VPt2Se3Te3 in No. 8
functional: rev-vdW-DF2
density of states within about 0.2 eV of the Fermi energy: 0.524 states/eV per atom
spin polarization around the Fermi energy: 56.71 %
maximum local spin moment: 1.556 Bohr magnetons

ScRh2CuB in No. 123
functional: LDA
density of states within about 0.2 eV of the Fermi energy: 0.331 states/eV per atom

MnCo3 in P4/mmm
functional: rVV10+SOC
net magnetic moment μ: 1.84 μB/atom
experiment: Co0.75Mn0.25 (alloy, Fm-3m): saturation moment per atom 0.5 μB (magnetisation)

PuCo2 in No. 227
functional: LDA
remark: doubtful: the cell is unstable against strain in DFT
polycrystalline P-wave velocity: 3.991 km/s
S-wave velocity of the polycrystalline material: 1.976 km/s
Debye temperature from elastic constants: 280.2 K